First-principles data

[DFT (PBEsol)] Al2PtHf6 (space group P-62m), -2% (11-20) biaxial strain (remark: without LO-TO splitting): highest-frequency Γ mode without LO–TO splitting = 329 cm⁻¹
[MACE-MPA-0 (machine-learned potential)] L10 IrV, +5.4% shear deformation between [110] and [001]: energy difference ΔE with respect to the unstrained lattice = 14.11 meV/atom, shear stress τ = 6.087 GPa
[DFT (LDA)] PbSrNa2Br6 (space group R3): cell volume per atom = 31 Å³/atom
[DFT (PBEsol)] MoNi3 (space group R-3m): cell volume per atom = 12 Å³/atom; vs experiment: MoNi3 (Pmmn): volume = 11.90 Å³/atom (diffraction)